Computed values

At the r2SCAN meta-GGA level, As2 Gd1 Mn2 O2 Pu1 (P4mm) shows a net magnetic moment of 0.25 μB per atom.
According to r2SCAN meta-GGA, ZrTiCo2 (Cmcm) has a net magnetic moment of 0.47 μB per atom.
At the r2SCAN meta-GGA level, Eu1 Ge2 Zn2 (P4/nmm) shows a net magnetic moment of 0.00 μB per atom. Measurements on Eu1 Ge2 Zn2 (I4/mmm) find a saturation moment per atom of 1.32 μB (powder, in a saturating field, 2 K, magnetization at 5.5 T).
According to r2SCAN meta-GGA, Np1 O6 Sr2 Zn1 (C2/m) has a net magnetic moment of 0.00 μB per atom.
According to r2SCAN meta-GGA, Ca2 O7 Rh2 (Fd$\bar{3}$m) has a net magnetic moment of 0.36 μB per atom.
According to r2SCAN meta-GGA, Mn1 Ti2 V3 (R$\bar{3}$m) has a net magnetic moment of 0.00 μB per atom.
At the r2SCAN meta-GGA level, Cr1 Fe2 (I4/mmm) shows a net magnetic moment of 1.30 μB per atom.
According to r2SCAN meta-GGA, Ag1 Nb2 Ni9 (P4/mmm) has a net magnetic moment of 0.00 μB per atom.